DFT results

rhombohedral tungsten(IV) sulfide
functional: r2SCAN+D3(BJ)
remark: without LO-TO splitting
highest-frequency Γ mode without LO–TO splitting: 439 1/cm
experimental value: WS2 (P63/mmc): highest zone-centre phonon 438.3 cm⁻¹ (powder, 300 K, infrared reflectance)

InGa3P4 (indium gallium phosphide) (P3m1, trigonal), ε_biax = -2.4% in the (10-10) plane
functional: HSE
mean atomic volume: 21.0 Å³/atom